{"formula": "Mn3Al2Sn", "sg": "P-3m1", "xc": "DFT (PBEsol)", "frequency of the lowest Γ-point optical mode (negative values denote imaginary frequencies) [cm-1]": 113.3}
{"formula": "Cd2Zn3Se3TeS", "sg": "Cm", "xc": "rev-vdW-DF2", "remark": "doubtful: it includes the strain energy of another functional's geometry", "ΔH_f [eV atom⁻¹]": -0.60}
{"formula": "orthorhombic Ti2SiGe3", "sg": "Amm2, No. 38", "xc": "SCAN", "density of states within about 0.2 eV of the Fermi energy [states/eV per atom]": 0.804}
{"formula": "tetragonal Na2CuPS4", "sg": "I-42m, No. 121", "xc": "PET-OMat-S (machine-learned potential)", "ΔH_f [eV atom⁻¹]": -0.60}
{"formula": "monoclinic BiSbTe3", "sg": "P2/m, No. 10", "case": "at 1 GPa", "xc": "r²SCAN+D4", "calculated E_g [eV]": 0.39}
{"formula": "cubic palladium (Pd)", "sg": "Fm-3m, No. 225", "case": "-0.8% (110) biaxial strain", "xc": "DFT (PBEsol)", "volume [Å^3/atom]": 14.5, "experiment": "unstrained Pd (Fm-3m): volume 14.71 Å³/atom (diffraction)"}
{"formula": "rhombohedral LaScIn2O6", "sg": "R-3, No. 148", "xc": "r²SCAN+rVV10", "calculated minimum direct band gap [eV]": 3.425}
{"formula": "Sr2ZnSbBi", "sg": "Pmmn", "xc": "DFT (r2SCAN)", "volume [Å^3/atom]": 33.1}
{"formula": "tetragonal Ta2RuNiSn2", "sg": "I-42d, No. 122", "xc": "DFT (PBEsol)", "frequency of the lowest Γ-point optical mode (negative values denote imaginary frequencies) [cm-1]": 85.15}
{"formula": "rhombohedral Zr3TiS8", "sg": "R-3m, No. 166", "xc": "r²SCANh", "remark": "doubtful: it includes the strain energy of another functional's geometry", "energy relative to the composition-weighted average of TiS2 and ZrS2 in their Fd-3m forms [meV atom⁻¹]": 10.38}
{"formula": "tetragonal NiAg4Cu2", "sg": "I4/mmm, No. 139", "xc": "DFT (PBEsol)", "c33 [GPa]": 133.4, "c44 [GPa]": 69.66, "Poisson's ratio (Voigt–Reuss–Hill average)": 0.354, "isotropic aggregate V_P [km s⁻¹]": 4.323, "S-wave velocity of the polycrystalline material [km s⁻¹]": 2.056, "Debye temperature derived from elastic moduli [K]": 277.0}
{"formula": "monoclinic InGaSSe2", "sg": "Cc, No. 9", "case": "-1.5% (010) biaxial strain", "xc": "DFT (r2SCAN)", "unit-cell parameter a [Å]": 6.805, "unit-cell parameter b [Å]": 11.92, "cell parameter along the c axis [Å]": 6.788, "density ρ [g/cc]": 4.801, "mean distance to the closest neighbouring atom [Å]": 2.342, "shortest Ga–neighbor distance in the first coordination shell [Å]": 2.210}
{"formula": "orthorhombic SnHf3O8", "sg": "Immm, No. 71", "xc": "DFT (r2SCAN)", "ΔH_f [eV atom⁻¹]": -3.27}
{"formula": "tetragonal Sr3AsFBr2", "sg": "P4/mmm, No. 123", "xc": "DFT (r2SCAN)", "frequency of the lowest Γ-point optical mode (negative values denote imaginary frequencies) [cm-1]": -156.4, "relative permittivity ε_r (electronic contribution, averaged over directions)": 3.916, "long-wavelength refractive index n_∞ averaged over polarisation directions": 1.979}
{"formula": "orthorhombic CdSn3O4", "sg": "Pmm2, No. 25", "case": "in the MgSn3O4 lattice", "xc": "CAM-B3LYP", "calculated E_g [eV]": 2.40}
{"formula": "trigonal CaAg2Te2", "sg": "P-3m1, No. 164", "xc": "PET-OMAD-S (machine-learned potential)", "remark": "without LO-TO splitting", "highest optical phonon frequency at Γ [cm-1]": 172}
{"formula": "orthorhombic calcium orthostannate (Ca2SnO4)", "sg": "Pbam, No. 55", "case": "at 9 GPa", "xc": "PET-OMat-S+D3(BJ) (machine-learned potential)", "volume [Å^3/atom]": 12.3, "experiment": "Ca2SnO4 (Pbam) at ambient pressure: volume 13.02 Å³/atom (diffraction)"}
{"formula": "MgHgTe2", "sg": "P-4m2", "xc": "BLYP", "calculated E_g [eV]": 0.54}
{"formula": "Pb3Sn2HgTe6", "sg": "C2/m", "xc": "DFT (r2SCAN)", "remark": "without LO-TO splitting", "highest optical phonon frequency at Γ [cm-1]": 111}
{"formula": "tetragonal Ca2PtIn", "sg": "P4/mmm, No. 123", "xc": "DFT (PBEsol)", "frequency of the lowest Γ-point optical mode (negative values denote imaginary frequencies) [cm-1]": 68.13}
{"formula": "half-Heusler ScRhTe", "case": "under biaxial strain of +2.25% in the (001) plane, other dimensions fixed", "xc": "mBJ", "calculated E_g [eV]": 0.74}
{"formula": "In2SnGeTe6", "sg": "P31m", "xc": "TPSS", "remark": "doubtful: it includes the strain energy of another functional's geometry", "energy relative to the composition-weighted average of InGeTe3 and InSnTe3 in their P-31m forms [meV atom⁻¹]": 2.962}
{"formula": "tetragonal Ca2CuNiGe2", "sg": "P-4m2, No. 115", "xc": "PET-OMat-S (machine-learned potential)", "volume [Å^3/atom]": 19.9}
{"formula": "orthorhombic La2InGa3Al4", "sg": "Amm2, No. 38", "case": "-1.6% axial strain in the [001] direction", "xc": "hybrid DFT (HSE06)", "volume [Å^3/atom]": 21.3}